1. Ta2AsP [Imm2]: DFT (PBE) formation energy from the elements -0.73 eV/atom
2. FePtNi4 [P3m1]: WC formation energy from the elements 0.04 eV/atom
3. VS2 [R-3m]: PBE+D3(BJ) formation energy from the elements -0.97 eV/atom
4. Sn4S6TeSe [Pm]: PBE+D3(BJ) formation energy from the elements -0.44 eV/atom
5. HfSnGe2Si2N8 [P1]: DFT-LDA (remark: doubtful: it includes the strain energy of another functional's geometry) formation energy from the elements -0.75 eV/atom
6. CdZnTe2 [Cm]: DFT (PBEsol) formation energy from the elements -0.38 eV/atom
7. YAlGe [Cmcm]: PET-OMat-S (machine-learned potential) formation energy from the elements -0.66 eV/atom
8. SiSe2 [I-42d]: SevenNet-l3i5+D3(BJ) (machine-learned potential) formation energy from the elements -0.42 eV/atom [experiment: SiSe2 (Ibam): formation enthalpy = -180 kJ/mol (298 K, thermochemical tables)]